- LaVO4 [P21/c], Ru substituting for V, 1 in 4: GGA-PBEsol total magnetization of the cell 1 μ_B, highest spin magnetic moment among all atomic sites 0.468 μ_B
- 4H-PbI₂ [P6₃mc]: PET-OMAD-S+D3(BJ) (machine-learned potential) average volume per atom 37.8 Å^3/atom; vs measured: volume = 41.84 Å³/atom (diffraction)